First-principles data

Ti3CN2 (P4/nmm) was studied in DFT (PBEsol), where its bulk modulus equals 290 GPa.

Within PET-OMat-S (machine-learned potential), hexagonal Zr<sub>6</sub>TeSe<sub>5</sub> (P-62m, No. 189) is found to have a bulk modulus of 113 GPa.

Within DFT (PBEsol), tetragonal WCo<sub>2</sub>Ni (I4/mmm, No. 139) is found to have a bulk modulus of 296 GPa.

Within DFT (r2SCAN), rhombohedral Cs<sub>3</sub>AlGa<sub>2</sub>Bi<sub>3</sub>H<sub>3</sub> (R3, No. 146) is found to have a bulk modulus of 24 GPa.

Within DFT (r2SCAN), cubic SrCaRuH<sub>6</sub> (F-43m, No. 216) is found to have a bulk modulus of 56 GPa.

Within hybrid DFT (HSE06), monoclinic CsRbH<sub>2</sub>Br<sub>3</sub>Cl (C2, No. 5) is found to have a bulk modulus of 10 GPa.

Within MACE-MPA-0 (machine-learned potential), hexagonal Cr<sub>4</sub>AuGaC<sub>2</sub> (P-6m2, No. 187) is found to have a bulk modulus of 178 GPa.

Within PET-OMat-S (machine-learned potential), Ni5In3Sn2 (Cmcm) is found to have a bulk modulus of 113 GPa.

monoclinic Ba<sub>6</sub>NO<sub>3</sub>F<sub>2</sub> (C2/m, No. 12) was studied in DFT (PBEsol), where its bulk modulus equals 64 GPa.

HfSn2S4Se2 (C2/m) was studied in PET-OMat-S+D3(BJ) (machine-learned potential), where its bulk modulus equals 38 GPa.

Within rVV10, monoclinic ZrTi<sub>2</sub>Sn<sub>2</sub>S<sub>10</sub> (C2/m, No. 12) is found to have a bulk modulus of 36 GPa.

Ca3Bi3As2PSe2S (P1) was studied in DFT (PBEsol), where its bulk modulus equals 56 GPa.

Within PET-OMat-S (machine-learned potential), Mg3LaY2Ag3 (Amm2) is found to have a bulk modulus of 50 GPa.

orthorhombic CdHg<sub>2</sub>SeTe<sub>2</sub> (Imm2, No. 44) was studied in Stillinger-Weber (force field), where its bulk modulus equals 45 GPa.

MgTiOs2 (Cmmm) was studied in DFT (PBEsol), where its bulk modulus equals 185 GPa.

Within PET-OMat-S (machine-learned potential), tetragonal TaPd<sub>2</sub>Zn (P4/mmm, No. 123) is found to have a bulk modulus of 169 GPa.

scandium aluminate perovskite was studied in DFT (PBEsol), where its bulk modulus equals 219 GPa. When it is measured, the bulk modulus is 218 GPa (orthorhombic perovskite, 298 K).

trigonal Li<sub>2</sub>BaO<sub>2</sub> (P-3m1, No. 164) was studied in DFT (PBEsol), where its bulk modulus equals 70 GPa.

Within DFT (PBEsol), rhombohedral RhNiCu<sub>2</sub> (R-3m, No. 166) is found to have a bulk modulus of 211 GPa.

Within PET-OMat-S (machine-learned potential), MoCo3SiGe3 (P1) is found to have a bulk modulus of 157 GPa.

orthorhombic CaPdAl<sub>2</sub>Ge (Fmm2, No. 42) was studied in DFT (r2SCAN), where its bulk modulus equals 87 GPa.

cubic CsRbCa<sub>2</sub>H<sub>6</sub> (Fm-3m, No. 225) was studied in DFT (r2SCAN), where its bulk modulus equals 25 GPa.

Within DFT (r2SCAN), tetragonal Ta<sub>2</sub>Ir<sub>5</sub>RuSi<sub>4</sub> (I4/mmm, No. 139) is found to have a bulk modulus of 289 GPa.

tetragonal Ti<sub>4</sub>CoCu<sub>3</sub> (I4mm, No. 107) was studied in DFT (PBEsol), where its bulk modulus equals 152 GPa.

Within PET-OMat-S (machine-learned potential), trigonal Ag<sub>2</sub>Cu<sub>5</sub>Al<sub>5</sub> (P3m1, No. 156) is found to have a bulk modulus of 102 GPa.

Within DFT (PBEsol), hexagonal K<sub>2</sub>NaBi (P6<sub>3</sub>/mmc, No. 194) is found to have a bulk modulus of 14 GPa.

Rb2TeBrCl3I2 (Cm) was studied in DFT (PBEsol), where its bulk modulus equals 10 GPa.

hexagonal Co<sub>6</sub>BGe<sub>2</sub> (P-62m, No. 189) was studied in SevenNet-0 (machine-learned potential), where its bulk modulus equals 231 GPa.

orthorhombic Ni<sub>10</sub>AlIn<sub>5</sub> (Immm, No. 71) was studied in MACE-MPA-0 (machine-learned potential), where its bulk modulus equals 131 GPa.

Within PET-OMAD-S (machine-learned potential), orthorhombic AuSnSb (Pbca, No. 61) is found to have a bulk modulus of 77 GPa.

Within MACE-MPA-0 (machine-learned potential), rhombohedral chrome carbide (Cr<sub>3</sub>C<sub>2</sub>) (R-3c, No. 167) is found to have a bulk modulus of 294 GPa. In experiments on Cr3C2 (Pnma), the bulk modulus is 292 GPa (powder, synchrotron XRD in a diamond anvil cell to 44.5 GPa).

VMo3N4 (P-6m2) was studied in PET-OMAD-S (machine-learned potential), where its bulk modulus equals 327 GPa.